Calculations on Th3Si2 in P4/mbm with optB86b-vdW yield an average volume per atom of 25.3 Å³/atom. Measurements on Th3Si2 (P4/mbm) find a volume of 25.50 Å³/atom (diffraction).
Calculations on monoclinic lithium metaborate with MS2 yield a unit cell dimension a of 5.778 Å, a unit-cell edge length b of 4.344 Å, a unit cell dimension c of 6.443 Å and a β of 114.00 °. Measurements on it find a = 5.853, b = 4.346 Å (monoclinic, infinite BO2 chains, single crystal, P2_1/c setting, single-crystal XRD, on the paper's own axes).
Calculations on CdCl2-type CoCl2 in R-3m with r2SCAN0 yield a site-resolved spin magnetic moment of Co of 2.73 μB. When it is measured, the ordered moment is 3 μB (for Co, neutron diffraction).
With vdW-DF3-opt2, we obtain for B19 PtMo a heat of formation of -0.35 eV per atom.